With PET-OMAD-S (machine-learned potential), we obtain for tetragonal ordered Cd0.5Hg0.5S [P-4m2] a shear modulus (VRH average) of 15.71 GPa, an aggregate Young's modulus Y (VRH) of 43.30 GPa, an elastic stiffness constant C11 of 86.41 GPa, an elastic stiffness constant C12 of 38.39 GPa, an elastic stiffness constant C13 of 53.80 GPa and an elastic stiffness constant C33 of 69.18 GPa.
Calculations on orthorhombic TiAl3 [Cmmm] with PET-OMAD-S (machine-learned potential) yield a shear modulus (VRH average) of 54.71 GPa, an aggregate Young's modulus Y (VRH) of 138.8 GPa, a ν_VRH of 0.268, a longitudinal acoustic velocity (polycrystalline average) of 7.156 km/s, a transverse sound velocity v_t of the polycrystalline aggregate of 4.026 km/s and a Debye temperature from elastic constants of 531.0 K. Measurements on TiAl3 (D0_22, I4/mmm) find a Young's modulus of 215.7 GPa. Measurements on TiAl3 (I4/mmm) find a Poisson's ratio of 0.18. Measurements on TiAl3 (tI8, I4/mmm) find a shear modulus of 93 GPa (polycrystal, average of single-crystal constants). Measurements on TiAl3 (I4/mmm) find a Debye temperature of 681 K (single crystal, 295 K, from elastic constants, ultrasonic velocities).
With PET-OMat-S (machine-learned potential), we obtain for Ni3Pd [P63/mmc] a shear modulus (VRH average) of 60.01 GPa, an aggregate Young's modulus Y (VRH) of 162.6 GPa, an elastic stiffness constant C11 of 282.1 GPa, an elastic stiffness constant C12 of 150.8 GPa, an elastic stiffness constant C13 of 126.0 GPa and an elastic stiffness constant C33 of 311.5 GPa.
Calculations on rhombohedral TiTaGe2 [R-3m] with PET-OMAD-S (machine-learned potential) yield a shear modulus (VRH average) of 59.28 GPa, an aggregate Young's modulus Y (VRH) of 154.7 GPa, an elastic stiffness constant C11 of 210.5 GPa, an elastic stiffness constant C12 of 76.87 GPa, an elastic stiffness constant C13 of 110.2 GPa and an elastic stiffness constant C33 of 175.5 GPa.
With PBE, we obtain for rock salt LiCl [Fm-3m] a shear modulus (VRH average) of 20.38 GPa, an aggregate Young's modulus Y (VRH) of 50.39 GPa, an elastic stiffness constant C11 of 51.92 GPa, an elastic stiffness constant C12 of 21.77 GPa and an elastic stiffness constant C44 of 24.95 GPa. When it is measured, the shear modulus is 20.04 GPa (rock salt, 300 K, Hill average of single-crystal constants, ultrasonic pulse), the Young's modulus is 47.97 GPa (NaCl structure, polycrystal, 298 K, Voigt-Reuss-Hill average of single-crystal constants, from single-crystal elastic constants), the C11 is 49.3 GPa (cubic, 298 K), the C12 is 23.1 GPa (single crystal, 300 K) and the C44 is 25 GPa (cubic, 298 K).
Calculations on cubic ordered Na0.25Li0.75Br [Pm-3m] with PBEsol yield a shear modulus (VRH average) of 16.47 GPa, an aggregate Young's modulus Y (VRH) of 40.94 GPa, a maximum zone-centre phonon frequency ω_max of the modelled cell of 219.5 cm⁻¹, a ΔE_mix vs. Fm-3m NaBr and Fm-3m LiBr of 27.43 meV atom⁻¹, a ν_VRH of 0.243 and a longitudinal acoustic velocity (polycrystalline average) of 3.728 km/s.
With PBEsol, we obtain for marcasite-type OsP2 a shear modulus (VRH average) of 164.6 GPa, an aggregate Young's modulus Y (VRH) of 398.9 GPa, a ν_VRH of 0.211, a longitudinal acoustic velocity (polycrystalline average) of 6.858 km/s and a transverse sound velocity v_t of the polycrystalline aggregate of 4.149 km/s.
With PET-OMAD-S (machine-learned potential), we obtain for monoclinic ordered CdSe0.25S0.75 [Cm] a shear modulus (VRH average) of 16.07 GPa, an aggregate Young's modulus Y (VRH) of 44.13 GPa, a maximum zone-centre phonon frequency ω_max of the modelled cell of 286.9 cm⁻¹, a ΔE_mix vs. P63mc CdSe and P63mc CdS of 4.612 meV atom⁻¹, a ν_VRH of 0.373 and a longitudinal acoustic velocity (polycrystalline average) of 3.956 km/s.
With PET-OMAD-S (machine-learned potential), we obtain for L12 Pd3Sn [Pm-3m] a shear modulus (VRH average) of 63.54 GPa, an aggregate Young's modulus Y (VRH) of 169.4 GPa, an elastic stiffness constant C11 of 235.3 GPa, an elastic stiffness constant C12 of 136.1 GPa, an elastic stiffness constant C44 of 75.03 GPa and a ν_VRH of 0.333.
Calculations on cubic perovskite RbZnF3 [Pm-3m] with PET-OMAD-S (machine-learned potential) yield a shear modulus (VRH average) of 37.94 GPa, an aggregate Young's modulus Y (VRH) of 97.91 GPa, an elastic stiffness constant C11 of 127.4 GPa, an elastic stiffness constant C12 of 53.04 GPa, an elastic stiffness constant C44 of 38.45 GPa and a ν_VRH of 0.290.
With PBEsol, we obtain for alpha-GeTe [R3m] a shear modulus (VRH average) of 33.24 GPa, an aggregate Young's modulus Y (VRH) of 79.79 GPa, an elastic stiffness constant C11 of 106.8 GPa, an elastic stiffness constant C12 of 18.30 GPa and an elastic stiffness constant C13 of 26.15 GPa. In the lab, GeTe (R3m) shows a shear modulus of 23.4 GPa (ultrasonic pulse-echo time of flight) and a Young's modulus of 50.9 GPa (resonant ultrasound spectroscopy at room temperature).
With PBEsol, we obtain for tetragonal ordered Sc0.5In0.5N [P4/mmm] ([001], [110] shear strain component = +1.2%) a shear modulus (VRH average) of 121.1 GPa, an aggregate Young's modulus Y (VRH) of 301.0 GPa, an E(ε) − E(0) of 0.693 meV atom⁻¹, a shear stress τ of 1.561 GPa and a ν_VRH of 0.243.
With PET-OMAD-S (machine-learned potential), we obtain for RuCuAl4 [I422] (remark: doubtful: the cell is unstable against strain in DFT) a shear modulus (VRH average) of 28.84 GPa, an aggregate Young's modulus Y (VRH) of 78.82 GPa, an elastic stiffness constant C11 of 133.4 GPa, an elastic stiffness constant C12 of 125.4 GPa, an elastic stiffness constant C13 of 50.20 GPa and an elastic stiffness constant C33 of 169.7 GPa.
With PET-OMAD-S (machine-learned potential), we obtain for w-BN [P63mc] a shear modulus (VRH average) of 360.6 GPa, an aggregate Young's modulus Y (VRH) of 813.9 GPa, an elastic stiffness constant C11 of 881.5 GPa, an elastic stiffness constant C12 of 163.5 GPa, an elastic stiffness constant C13 of 47.19 GPa and an elastic stiffness constant C33 of 1008 GPa. In experiments on BN (cubic, F-43m), the shear modulus is 405 GPa (polycrystal, 298 K, binderless sintered, grain size 2-12 um). In experiments on BN (hexagonal, P63/mmc), the Young's modulus is 85.91 GPa (ceramic, 296 K, hot-pressed, anisotropic, parallel direction).
Calculations on cubic ScCu2In [Fm-3m] (fixed TiCu2In cell) with PET-OMAD-S (machine-learned potential) yield a shear modulus (VRH average) of 60.40 GPa, an aggregate Young's modulus Y (VRH) of 158.8 GPa, an elastic stiffness constant C11 of 183.3 GPa, an elastic stiffness constant C12 of 122.9 GPa, an elastic stiffness constant C44 of 95.83 GPa and a ν_VRH of 0.315.
Calculations on rhombohedral RbO3I [R3m] with MACE-MPA-0 (machine-learned potential) yield a shear modulus (VRH average) of 12.31 GPa, an aggregate Young's modulus Y (VRH) of 30.16 GPa, an elastic stiffness constant C11 of 44.57 GPa, an elastic stiffness constant C12 of 12.85 GPa, an elastic stiffness constant C13 of 9.86 GPa and an elastic stiffness constant C33 of 21.32 GPa.